DFT results

Al₃C₄Zr₂ (P6₃/mmc) / DFT (PBE) / length of lattice vector a: 3.358 angstrom / unit cell dimension c: 22.29 angstrom / mass per unit volume: 4.752 g/cc / mean distance to the closest neighbouring atom: 2.117 angstrom / smallest first-neighbour distance of zirconium: 2.337 angstrom / longest Zr bond length in the first coordination shell: 2.486 angstrom [experiment: Al3C4Zr2 (P63/mmc): a = 3.34 Å (film, in-plane X-ray diffraction); Al3C4Zr2 (P63mc): density = 4.73 g/cm³ (ceramic)]
Au₂In₃Pd₂Sn (Amm2), +1.2% uniaxial strain along [001] / DFT-LDA / length of lattice vector a: 4.219 angstrom / length of lattice vector b: 6.824 angstrom / unit cell dimension c: 21.05 angstrom / mass per unit volume: 11.73 g/cc / mean distance to the closest neighbouring atom: 2.760 angstrom / smallest first-neighbour distance of indium: 2.744 angstrom
AsBaNi₂P (I4mm) / DFT (PBEsol) / length of lattice vector a: 3.961 angstrom / unit cell dimension c: 11.89 angstrom / mass per unit volume: 6.421 g/cc / mean distance to the closest neighbouring atom: 2.472 angstrom / smallest first-neighbour distance of nickel: 2.224 angstrom / longest Ni bond length in the first coordination shell: 2.333 angstrom
O₁₃Ta₆ (C2/m), +1.6% biaxial strain in the (001) plane / DFT (PBE) / length of lattice vector a: 12.48 angstrom / length of lattice vector b: 4.128 angstrom / unit cell dimension c: 10.56 angstrom / mass per unit volume: 8.028 g/cc / mean distance to the closest neighbouring atom: 1.955 angstrom / smallest first-neighbour distance of tantalum: 1.818 angstrom
calcite-type BFeO₃ / DFT (PBE) / length of lattice vector a: 4.660 angstrom / unit cell dimension c: 14.62 angstrom / mass per unit volume: 4.153 g/cc / mean distance to the closest neighbouring atom: 1.519 angstrom [experiment: a = 4.626, c = 14.496 Å (calcite structure), density = 4.28 g/cm³ (trigonal, 298 K, X-ray density)]
Cd₂SSe (R3m) / DFT (PBE) / length of lattice vector a: 4.288 angstrom / unit cell dimension c: 84.14 angstrom / mass per unit volume: 4.995 g/cc / mean distance to the closest neighbouring atom: 2.607 angstrom / smallest first-neighbour distance of cadmium: 2.568 angstrom / longest Cd bond length in the first coordination shell: 2.684 angstrom
orthorhombic PtSi / DFT (r2SCAN) / length of lattice vector a: 5.611 angstrom / length of lattice vector b: 3.612 angstrom / unit cell dimension c: 5.959 angstrom / mass per unit volume: 12.28 g/cc / mean distance to the closest neighbouring atom: 2.418 angstrom / minimum nearest-neighbour distance for Pt: 2.418 angstrom [experiment: a = 5.93 Å (oP8, on the paper's own axes), density = 12.4 g/cm³ (MnP type)]
SeTeW (P3m1), -3.6% biaxial strain in the (0001) plane / rev-vdW-DF2 / length of lattice vector a: 3.295 angstrom / unit cell dimension c: 27.86 angstrom / mass per unit volume: 9.900 g/cc / mean distance to the closest neighbouring atom: 2.605 angstrom / smallest first-neighbour distance of tungsten: 2.530 angstrom / longest W bond length in the first coordination shell: 2.710 angstrom
AsClTi (P3m1), -0.5% biaxial strain in the (0001) plane / PBE+D3(BJ) / length of lattice vector a: 3.439 angstrom / unit cell dimension c: 5.928 angstrom / mass per unit volume: 4.327 g/cc / mean distance to the closest neighbouring atom: 2.497 angstrom / smallest first-neighbour distance of arsenic: 2.473 angstrom / longest As bond length in the first coordination shell: 2.473 angstrom
Pb6SeTe5 (P-3m1), +1% uniaxial strain along [11-20] / DFT (r2SCAN) / length of lattice vector a: 4.583 angstrom / unit cell dimension c: 22.35 angstrom / mass per unit volume: 7.956 g/cc / mean distance to the closest neighbouring atom: 3.224 angstrom / smallest first-neighbour distance of selenium: 3.123 angstrom / longest Se bond length in the first coordination shell: 3.140 angstrom
Hf2Ti3N5 (R-3m) / DFT (PBEsol) / length of lattice vector a: 3.066 angstrom / unit cell dimension c: 37.37 angstrom / mass per unit volume: 9.341 g/cc / mean distance to the closest neighbouring atom: 2.156 angstrom / smallest first-neighbour distance of hafnium: 2.201 angstrom / longest Hf bond length in the first coordination shell: 2.221 angstrom
W3Ni2Al4 (C222), at 2.5 GPa / DFT (PBEsol) / length of lattice vector a: 4.693 angstrom / length of lattice vector b: 8.019 angstrom / unit cell dimension c: 6.644 angstrom / mass per unit volume: 10.32 g/cc / mean distance to the closest neighbouring atom: 2.522 angstrom / smallest first-neighbour distance of tungsten: 2.492 angstrom
C₂NbSnV₂ (Imm2), at 3 GPa / DFT (r2SCAN) / length of lattice vector a: 3.039 angstrom / length of lattice vector b: 3.244 angstrom / unit cell dimension c: 18.61 angstrom / mass per unit volume: 6.110 g/cc / mean distance to the closest neighbouring atom: 2.074 angstrom / avg. 1NN shell distance (V site): 1.917 angstrom
PrOCl (P4/nmm) / DFT (PBEsol) / length of lattice vector a: 3.986 angstrom / unit cell dimension c: 6.717 angstrom / mass per unit volume: 5.987 g/cc / mean distance to the closest neighbouring atom: 2.563 angstrom [experiment: a = 4.053, c = 6.799 Å]
GeSeSnTe (Pm) / rev-vdW-DF2 / length of lattice vector a: 4.600 angstrom / length of lattice vector b: 4.171 angstrom / unit cell dimension c: 11.61 angstrom / mass per unit volume: 5.934 g/cc / mean distance to the closest neighbouring atom: 2.734 angstrom / β (conventional cell): 90.57 °
AgAlLi₂ (F4̄3m) / DFT (PBE) / length of lattice vector a: 6.306 angstrom / mass per unit volume: 3.940 g/cc / mean distance to the closest neighbouring atom: 2.730 angstrom [experiment: a = 6.35 Å]
cotunnite (Cl₂Pb) / DFT (PBEsol) / length of lattice vector a: 7.546 angstrom / length of lattice vector b: 4.486 angstrom / unit cell dimension c: 9.075 angstrom / mass per unit volume: 6.013 g/cc / mean distance to the closest neighbouring atom: 2.848 angstrom [experiment: a = 7.605 Å (compiled crystal data, on the paper's own axes), density = 5.98 g/cm³ (cotunnite)]
KMnNaO₂ (Cccm) / PBE+U / length of lattice vector a: 9.458 angstrom / length of lattice vector b: 9.831 angstrom / unit cell dimension c: 7.034 angstrom
Nd5Fe6Bi18 (F-43m) / DFT (PBE) / length of lattice vector a: 14.65 angstrom
BiLi₂NbO₆ (Amm2) / DFT (PBE) / length of lattice vector a: 5.889 angstrom / length of lattice vector b: 6.776 angstrom / unit cell dimension c: 7.706 angstrom / mass per unit volume: 4.447 g/cc / mean distance to the closest neighbouring atom: 1.942 angstrom / smallest first-neighbour distance of niobium: 1.786 angstrom
NbV4Ni4P4 (I4/m) / DFT (PBE) / length of lattice vector a: 9.667 angstrom / unit cell dimension c: 3.422 angstrom
HfAgGa2 (P4/mmm), +3% biaxial strain in the (001) plane / DFT (r2SCAN) / length of lattice vector a: 4.301 angstrom / unit cell dimension c: 3.804 angstrom / mass per unit volume: 10.05 g/cc / mean distance to the closest neighbouring atom: 2.871 angstrom / smallest first-neighbour distance of hafnium: 2.871 angstrom / longest Hf bond length in the first coordination shell: 3.041 angstrom
Bi₂IO₄Pr (P4/mmm) / DFT (PBEsol) / length of lattice vector a: 3.960 angstrom / unit cell dimension c: 9.444 angstrom / mass per unit volume: 8.406 g/cc / mean distance to the closest neighbouring atom: 2.444 angstrom [experiment: a = 3.969, c = 9.619 Å (diffraction)]
schreibersite (Fe₃P), -1% uniaxial strain along [001] / DFT (PBEsol) / length of lattice vector a: 8.927 angstrom / unit cell dimension c: 4.271 angstrom / mass per unit volume: 7.747 g/cc / mean distance to the closest neighbouring atom: 2.226 angstrom / smallest first-neighbour distance of iron: 2.209 angstrom / longest Fe bond length in the first coordination shell: 2.850 angstrom [experiment: unstrained Fe3P (Fe3P type, I-4): a = 9.09, c = 4.446 Å, density = 7.11 g/cm³]